cesium niobium molybdenum oxide (CsNbMoO6) (Ima2) was studied in DFT (r2SCAN), where its ε∞ equals 4.98, its min. optical phonon freq. (Γ point) equals -245 cm^-1 and its highest optical phonon frequency for q → 0 including the nonanalytic term equals 921 cm^-1. Ti(SeO3)2 (Pa-3) was studied in hybrid DFT (HSE06), where its ε∞ equals 3.73, its min. optical phonon freq. (Γ point) equals 58 cm^-1 and its highest optical phonon frequency for q → 0 including the nonanalytic term equals 943 cm^-1. Within r²SCAN+rVV10, yttrium gold selenide (YAuSe2) (R-3m) is found to have a theoretical direct band gap of 2.46 eV. lithium titanium arsenide (LiTiAs) (Pnma) was studied in DFT (r2SCAN), where its theoretical bandgap energy equals 0.00 eV. calcium palladium hydride (CaPd3H) (Pm-3m) (element: H) was studied in r²SCAN, harmonic, where its min ω_opt(Γ) (r2SCAN, < 0 if imaginary) equals -254 cm^-1, its r2SCAN wavenumber of the highest optical mode at Γ excluding the non-analytical term equals 221 cm^-1, its r2SCAN frequency of the softest cell-doubling mode (imaginary shown as negative) equals -254 cm^-1 and its highest phonon frequency calculated with r2SCAN equals 240 cm^-1. Within r²SCAN+rVV10, MgCd2As2 (P-3m1) is found to have a DOS effective mass of electrons mde of 0.68 m0, a minimum directional electron effective mass of 0.17 m0, a maximum directional electron effective mass of 0.19 m0, a vertical energy gap from the conduction band edge to the next band up of 1.72 eV, a hole density-of-states effective mass of 1.52 m0 and a lowest hole effective mass in any crystal direction of 0.37 m0. Within hybrid DFT (HSE06), KNO3 (P6322) is found to have a theoretical direct band gap of 5.04 eV. lithium copper cobalt oxide (Li3Cu4CoO8) (C2/m) was studied in DFT (r2SCAN), where its RMS Fermi velocity vF,rms equals 2.58 10⁵ m/s. Within DFT (r2SCAN), cesium silver palladium chloride (Cs2AgPdCl5) (P4/mmm) is found to have a hole effective mass in the heaviest direction of 0.725 m0, a splitting between the top two valence bands at the VBM of 0.60 eV, a largest effective mass of either carrier type along any direction of 0.73 m0 and a maximum DOS mass md* of the two carrier types of 1.19 m0. Within DFT-PBEsol, K2BaTi2N4 (I41/acd) is found to have a density of 3.95 g cm⁻³. Within DFT (r2SCAN), yttrium germanide (Y5Ge3) (P63/mcm) is found to have a formation enthalpy of -0.93 eV per atom. Experimentally, Y5Ge3 (P63/mcm) has a formation enthalpy of -719 kJ/mol (give or take 0.052, at 298 K). Cs2TeI4 (P4/mmm) was studied in DFT (r2SCAN), where its ε∞ equals 3.70. Within r²SCAN with independent particles and HSE06's gap, where absorption reaches 1 per μm, barium strontium tin oxide (Ba2SrSn2O7) (I4/mmm) (remark: by direct transitions alone, 0.48 eV above the indirect gap) is found to have a threshold energy hν for an absorption coefficient of 1 per micron of 4.29 eV. Within HSE06+D3, AgScP2Se6 (P-31c) is found to have an average volume per atom of 22.9 Å^3/atom. sodium bismuth indium oxide (NaBi2InO6) (R3) was studied in DFT (r2SCAN), where its formation enthalpy equals -1.38 eV per atom. Cs2NiI4 (P4/mmm) was studied in hybrid DFT (HSE06), where its theoretical direct band gap equals 2.52 eV. the Pt-Ga-Al compound PtGaAl (F-43m) (wavelength: 532, thickness: 10) was studied in DFT-PBE, where its lowest principal plasma energy equals 8.00 eV, its reflectance (532 nm) equals 69 %, its −ε′/ε″ (532 nm) equals 1.64, its L* colour parameter equals 88, its redness (a*) equals -2 and its b* equals 45. Within hybrid DFT (HSE06), I-Cu2WSe4 is found to have a theoretical direct band gap of 2.12 eV. Within DFT (r2SCAN), magnesium aluminum germanide (Mg4Al3Ge4) (C2/m) is found to have a density of 3.80 g cm⁻³, a formation energy ΔEcp relative to the most competing phases of 130 meV per atom, a cohesive energy Ec of 3.09 eV per atom and a density of states at the Fermi energy of 0.28 per eV per atom. Pt2Ge (I4/mmm) was studied in DFT-PBEsol, where its average volume per atom equals 16.4 Å^3/atom. lithium indium oxide (Li5InO4) (I-42m) was studied in r²SCAN+rVV10, where its theoretical bandgap energy equals 3.47 eV. stannite-type Cu2MnSnSe4 was studied in DFT (r2SCAN), where its conduction-band effective mass equals 0.10 m0. Within r²SCAN+rVV10, calcium lutetium selenide (CaLu2Se4) (I41/amd) is found to have an average volume per atom of 26.4 Å^3/atom. Within G0W0 with the Bethe-Salpeter equation (from r²SCAN), antifluorite K2O (remark: estimated for the indirect exciton, with the direct one at 3.42 eV) is found to have a theoretical optical band gap (G0W0-BSE) of 2.96 eV. Within DFT (r2SCAN), Rb2WO4 (Fd-3m) is found to have a theoretical direct band gap of 5.36 eV. Within r²SCAN, for one domain at 0 K, lithium lanthanum tantalum oxide (LiLaTa2O7) (I-4m2) is found to have a magnitude of the longitudinal piezoelectric coefficient d33 along c of 0.0 pC/N. strontium calcium silicide (SrCaSi) (Pnma) was studied in DFT (r2SCAN), where its ε∞ equals 12.18, its min. optical phonon freq. (Γ point) equals 73 cm^-1 and its highest optical phonon frequency for q → 0 including the nonanalytic term equals 277 cm^-1. Within DFT-PBEsol, the Li-Ca-Ag compound LiCaAg (Pnma) (wavelength: 350, thickness: 10) is found to have a lowest principal plasma energy of 3.87 eV, an intermediate-to-maximum principal plasma frequency ratio of 0.91, a spectral width of the transparent region above the lowest plasmon frequency of 0.00 eV, a reflectance (350 nm) of 48 %, a −ε′/ε″ (350 nm) of 0.95 and a L* colour parameter of 90. Within r²SCAN+rVV10, cesium carbide (Cs2C2) (Immm) is found to have a formation enthalpy of 0.18 eV per atom. Within r²SCAN+rVV10, strontium indium iodide (SrInI) (P-3m1) is found to have a density of 4.69 g cm⁻³, a formation energy ΔEcp relative to the most competing phases of 93 meV per atom, a cohesive energy Ec of 3.21 eV per atom and a density of states at the Fermi energy of 0.19 per eV per atom. Within r²SCAN+rVV10, Mg2SnSe4 (Pnma) is found to have an average volume per atom of 25.0 Å^3/atom. Within DFT (r2SCAN), Sr2BeGa2Si (P-6m2) is found to have a total magnetic moment per atom of 0.00 μB/atom.